Calculated properties

Crystal & Space group & Case & Method & Remark & Result & expt. \\
\hline
Ti2NbN3 & I4/mmm & V substituting for Nb, 1 in 5 & DFT (LDA) & - & electronic DOS in a window of about ±0.4 eV centered on the Fermi energy 0.439 states/eV per atom & - \\
cubic double perovskite MoCaBa2O6 (1 1 0) & - & d_slab = 8.9 Å & DFT-PBEsol & - & mean nearest-neighbour distance 2.109 Å; distance between the top and bottom atomic planes of the slab 8.424 Å; shortest interatomic distance d_min 1.776 Å & - \\
Ta2O5 & No. 59 & - & DFT-PBEsol & - & calculated E_g 2.12 eV & Ta2O5 (phase not stated): band gap = 3.9 eV \\
ordered W0.5Mo0.5O3 & No. 31 & 2D sheet, 2-layer slab & vdW-DF2 & - & conduction band minimum below the vacuum level 7.76 eV & - \\
Al2Se3 & No. 9 & Sb incorporated on the Se sublattice (SbSe) (site 1 of 3), doped with 16.7% antimony & PBEsol+D3 & doubtful & net spin magnetisation per cell 0.382 μ_B; maximum atom-resolved spin moment 0.298 μ_B & - \\
r-BN & R3m & sheet, 1 layer & DFT-r2SCAN & - & calculated E_g (direct) 5.369 eV & BN (hexagonal layered, P63/mmc): smallest direct gap = 6.36 eV (film, 300 K, photocurrent excitation spectroscopy) \\
W2NbTaSe8 & No. 25 & neutral O interstitial defect (O_i), 24-site supercell & DFT-PBE & - & electronic DOS in a window of about ±0.4 eV centered on the Fermi energy 0.245 states/eV per atom & - \\
Al2AsN & No. 8 & - & DFT (LDA) & - & electronic DOS in a window of about ±0.4 eV centered on the Fermi energy 0.063 states/eV per atom & - \\
ordered ZrSe1.5S1.5 & No. 6 & 2D sheet, 2-layer slab & PBE0@PBE & doubtful & ionization potential (IP) 6.02 eV & - \\
W6C5 & No. 12 & - & PET-OMat-S (machine-learned potential) & - & lowest zone-centre optic mode frequency (negative when imaginary) 96.17 cm⁻¹ & - \\
wurtzite CdS & P63mc & - & DFT-PBEsol & - & a-axis length 4.133 Å; c-axis length 6.725 Å & a = 4.137, c = 6.716 Å (hexagonal) \\
bcc In (1 1 1) & - & d_slab = 10.7 Å & DFT-PBEsol & - & mean nearest-neighbour distance 3.081 Å; distance between the top and bottom atomic planes of the slab 8.938 Å; shortest interatomic distance d_min 2.936 Å & - \\